Computed values

1. Mg2AsI (R3m): SevenNet-l3i5+D3(BJ) (machine-learned potential) volume 29.6 Å³ per atom
2. RuNbO4 (Cmmm): SevenNet-0 (machine-learned potential) volume 11.6 Å³ per atom
3. Y2O2Se (yttrium oxyselenide) (I4/mmm), pressurized to 3 GPa: PBEsol lattice constant a 3.755 Å, lattice constant c 11.79 Å, density 5.768 g/cm³, mean distance to the nearest neighbour 2.395 Å, shortest distance from Se to its first shell of neighbours 3.222 Å, longest distance from Se to its first shell of neighbours 4.071 Å
4. Sc2O3 (scandium(III) oxide) (R-3): MACE-MPA-0 (machine-learned potential) volume 12.6 Å³ per atom [lab value: Sc2O3 (Ia-3): volume 11.80 Å³/atom (diffraction)]
5. Ag3CdNiSe4 (P-43m), without spin polarization: PBEsol calculated band gap 0.00 eV
6. Mn2SbAs (P-6m2): LDA volume 16.7 Å³ per atom
7. TiCoCu2 (P4mm), pressurized to 6 GPa: PBE density of states at the Fermi level 0.450 states/eV per atom
8. InAlP2 (P3m1), -0.5% biaxial strain in the (0001) plane: GW (G0W0@PBE) calculated smallest direct gap 1.960 eV [lab value: In0.5Al0.5P (zincblende random alloy, F-43m): smallest direct gap 2.6 eV (film, low-temperature optical absorption)]